Compound & Symmetry & Case & Theory & Remark & Result & measured \\
\hline
Ag2GeO3 & Pmmn & (100) surface, 6.1 Å film & GGA-PBEsol & - & surface energy γ 0.6 J m⁻² & - \\
ordered Mg0.25Zn0.75S & Pmn21, no. 31 & (100)-oriented surface, 9.6 Å thick film & HSE06@PBE & - & calculated minimum direct energy gap 3.943 eV & Mg0.25Zn0.75S (alloy, P63mc): band gap 3.95 eV (film, 300 K, optical transmission) \\
AlScO3 & R32, no. 155 & - & HSEsol & - & calculated energy gap 6.3 eV & - \\
InGa2N3 & Cmc21, no. 36 & (100)-oriented surface, 5.0 Å thick film & GGA-PBEsol & - & mean nearest-neighbour distance 1.902 angstrom; vertical distance between the film's topmost and bottommost nuclei 3.569 angstrom; minimum nearest-neighbour distance 1.834 angstrom & - \\
ordered PbGe0.5Sn0.5 & R3m, no. 160 & antimony-on-germanium substitution, 14.3% Sb doping & DFT-LDA & - & DOS near EF (about ±0.4 eV) 0.237 states/eV per atom & - \\
PbSnS3 & R3m, no. 160 & indium-on-lead substitution, doped with 14.3% indium, biaxially strained by +0.8% in the ordered crystal's own (0001) plane & rev-vdW-DF2 & - & lattice parameter along the a axis 3.858 angstrom; length of lattice vector c 29.33 angstrom; average distance from the dopant site to its 3 nearest neighbors 2.409 angstrom; volumetric strain based on volume per atom 3.103 % & - \\
TaNbSi2C4 & P3m1 & neutral Ta interstitial, 32-atom cell, from the pure elements & r²SCAN & - & defect formation enthalpy ΔHf 2.5 eV & - \\
HfGeO4 & Pmn21, no. 31 & - & GGA-PBEsol & - & lattice parameter along the a axis 3.076 angstrom; lattice parameter b 9.298 angstrom; length of lattice vector c 4.617 angstrom & - \\
Zr2Ni & I4/mcm, no. 140 & neutral antisite zirconium on the nickel sublattice, 24-atom host supercell, Ni-rich regime & r²SCAN & doubtful: it includes the strain energy of another functional's geometry & defect formation enthalpy ΔHf 3.4 eV & - \\
SnGe & P63mc & (10-10) surface, 7.5 Å film, hydrogen-capped & PET-OMAD-S (machine-learned potential) & - & E_surf with the bulk solid and H2 molecules as reference states 0.359 J m⁻² & - \\
Ni2Cu3 & Immm, no. 71 & (001)-oriented surface, 18.6 Å thick film & revPBE & doubtful & DOS near EF (about ±0.2 eV) 0.826 states/eV per atom & - \\
B3 TiC & - & - & GGA-PBEsol & - & lattice parameter along the a axis 4.685 angstrom & - \\